DFT results

formula & symmetry & functional & result & expt. \\
\hline
Au$_3$Gd & Pm-3m & r²SCAN & calculated density 15.02 g/cc; decomposition energy (negative if stable) 191 meV per atom; cohesive energy (E$_{coh}$) 4.10 eV per atom; N(E$_F$) 0.36 per eV per atom & - \\
Y$_4$SrBa$_2$O$_9$ & R3 & r²SCAN & calculated density 5.36 g/cc; cohesive energy (E$_{coh}$) 6.47 eV per atom & - \\
Os$_2$Ta$_4$Ge$_3$ & Ima2 & r²SCAN & ΔH$_f$ -0.3 eV per atom & - \\
α-NaNH$_2$ & Fddd & r²SCAN & cell volume per atom 11 Å³/atom & volume = 11.79 Å³/atom (diffraction) \\
InBaO$_2$Cl & P-6m2 & r²SCAN & ΔH$_f$ -1.9 eV per atom & - \\
rhabdophane-type LaPO$_4$ & - & PBEsol & PBEsol (∂P/∂T)_V at 300 K 1.04 MPa/K & - \\
ordered CuI$_{0.5}$Br$_{0.5}$ & I-42d & r²SCAN+rVV10 & modulus of elasticity in shear 13 GPa; Young's modulus E 36 GPa & - \\
InAgS$_2$ & I-4m2 & PBE & calculated bandgap energy 2.2 eV & InAgS2 (phase not stated): band gap = 1.9 eV (300 K, thermal gap) \\
LuCuGe & P63mc & r²SCAN & magnetic moment per atom 0.0 μB/atom & - \\
BeCo$_3$W$_2$ & Cmcm & r²SCAN & cell volume per atom 12 Å³/atom & - \\
AgCaAs & P-62m & r²SCAN+rVV10 & ΔH$_f$ -0.9 eV per atom & - \\
Co$_2$SrH$_6$ & Pmma & r²SCAN & ΔH$_f$ -0.3 eV per atom & - \\
CrSI & P42/mmc & PBE & maximum local moment m$_{max}$ 2.76 Bohr magnetons; magnetization 0.47 T; magnitude of the spin polarization at the Fermi level 100 %; energy gain of the FM state over the most stable alternative spin configuration 5 meV per magnetic atom & - \\
AlKH$_4$ & C2/c & HSE06 & ΔH$_f$ -0.2 eV per atom & AlKH4 (Pnma): formation enthalpy = -183.7 kJ/mol (single crystal, 298 K) \\
ScLu$_3$O$_6$ & R-3 & r²SCAN & cell volume per atom 13 Å³/atom & - \\
Tl5ScO4 & C2/c & r²SCAN+rVV10 & cell volume per atom 20 Å³/atom & - \\